Bulk modulus: theory against experiment

FeCl2 (R-3m)
- experiment: 35.3 GPa
- calculated, optB88-vdW: 30.31 GPa
- calculated, rev-vdW-DF2: 27.8 GPa

monoclinic GaTe
- experiment: 36.1 GPa (high-pressure diffraction)
- calculated, DFT (r2SCAN): 16 GPa
- calculated, r2SCAN+D4: 22 GPa
- calculated, r2SCAN+rVV10: 24 GPa

MnSiO3 (C2/c)
- experiment: 88 GPa (clinopyroxene HP-C2/c, high-pressure phase)
- calculated, r2SCAN+U+rVV10: 83 GPa
- calculated, r2SCAN+U: 93 GPa
- calculated, DFT (r2SCAN): 94 GPa

Ruddlesden-Popper Sr2SnO4 (I4/mmm)
- experiment: 122 GPa (powder, synchrotron XRD in a diamond anvil cell)
- calculated, hybrid DFT (HSE06): 126 GPa
- calculated, DFT (r2SCAN): 126 GPa